Computed values

Crystal  Space group  System  Theory  Remark  Result  lab value
Pd2B  Pnnm  (100) plane strained biaxially by -1.2%  PET-MAD-S 1.6 (machine-learned potential)  -  volume 13 Å³ per atom  unstrained Pd2B (Pnnm): volume = 12.47 Å³/atom (diffraction)
ScAuGe  P6_3mc  -1% uniaxial strain parallel to [11-20]  HSE06  -  volume 19 Å³ per atom  unstrained ScAuGe (P63mc): volume = 18.34 Å³/atom (diffraction)
Ag3AlGa2S6  P31m  -  r²SCAN+D3(BJ)  doubtful: it includes the strain energy of another functional's geometry  energy of mixing from AgAlS2 and AgGaS2 in the P3m1 structure 1.707 meV/atom  -
ZrMo5C6  P4/mmm  -  LDA  doubtful: it includes the strain energy of another functional's geometry  energy of formation -0.1 eV per atom  -
CaMgVI6  P312  -1% biaxial strain in the (0001) plane  r²SCAN+D3(BJ)  -  volume 35 Å³ per atom  -
Ca2PdAu  Fm-3m  -  PET-OMAD-S (machine-learned potential)  -  bulk modulus 58 GPa  -
ZnS  R3m  (0001) plane strained biaxially by +3%  r²SCAN  -  volume 20 Å³ per atom  unstrained ZnS (10-layer polytype, P63mc): volume = 19.76 Å³/atom (diffraction)
CoNiW2P4  P-3m1  -  LDA  -  volume 13 Å³ per atom  -
ordered MgSn0.5Si0.5As2  I-4  -  LDA  -  energy of formation -0.3 eV per atom  -
MgScAu2  Fm-3m  -  HSE06  -  density of states within about 0.2 eV of the Fermi level 0.425 states/eV per atom; mean Fermi velocity 8.757 10⁵ m/s  -
V2Nb3N5  P-6m2  -  HSE06  -  density of states within about 0.2 eV of the Fermi level 0.041 states/eV per atom  -
Ni2PtAu9  C2/m  -  PBEsol  doubtful  spin polarisation near the Fermi level -14.29 %; largest spin moment on one atom 0.193 μB  -
Cd4SnTe5  R3m  on the lattice of Cd4ZnTe5  MACE-MPA-0+D3(BJ) (machine-learned potential)  -  lowest optical phonon at the zone centre (negative if imaginary) -32.85 cm⁻¹  -
ZrS3  P2_1/m  +2% uniaxial strain parallel to [100]  HSE06+D3  -  lowest optical phonon at the zone centre (negative if imaginary) 76.74 cm⁻¹  -
Sr2Ag3In  Cm  -  PBEsol  -  bulk modulus 48 GPa  -
SrPt2ZnGa  I-4m2  -  PBEsol  -  volume 19 Å³ per atom  -